First-principles data

formula & space group & case & method & V/N [A^3/atom] & experimental value \\
\hline
Co$_{3}$NiSi$_{8}$ & Cmmm, No. 65 & - & GFN1-xTB (tight binding) & 14 & - \\
Li2NbBiSe6 & R-3 & at 3 GPa & DFT-PBEsol & 21 & - \\
4H-Ge & - & +4.5% biaxial strain parallel to (0001) & DFT-PBE & 26 & unstrained Ge (Fd-3m): volume = 22.63 Å³/atom (298 K, diffraction) \\
Hf$_{2}$ZrTi$_{3}$N$_{6}$ & Cm, No. 8 & +1% biaxial strain parallel to (001) & MACE-MPA-0 (machine-learned potential) & 11 & - \\
PbHgSe2 & P-4m2 & - & DFT-PBEsol & 34 & - \\
PbCaHf$_{2}$O$_{6}$ & I$\bar{4}$2m, No. 121 & - & MACE-MPA-0 (machine-learned potential) & 14 & - \\
ordered Ta$_{0.5}$Nb$_{0.5}$MoCo$_{4}$ & P3m1, No. 156 & +1% uniaxial deformation along [1$\bar{1}$00] & DFT-PBEsol & 12 & - \\
GdYTe2 & P-6m2 & -1.2% biaxial strain in the (11-20) plane & SevenNet-l3i5 (machine-learned potential) & 30 & - \\
Ga$_{2}$AlBP$_{4}$ & Pm, No. 6 & -4.5% biaxial strain parallel to (001) & PET-MAD-S 1.6 (machine-learned potential) & 17 & - \\
B2 CoFe & - & +1.6% uniaxial deformation along [001] & MEAM (force field) & 12 & unstrained CoFe (Pm-3m): volume = 11.66 Å³/atom (diffraction) \\
CoNi$_{4}$Si$_{10}$ & R$\bar{3}$m, No. 166 & +0.75% uniaxial deformation along [0001] & DFT (LDA) & 13 & - \\
ordered CdS$_{0.75}$Te$_{0.25}$ & Cm, No. 8 & - & DFT (LDA) & 26 & - \\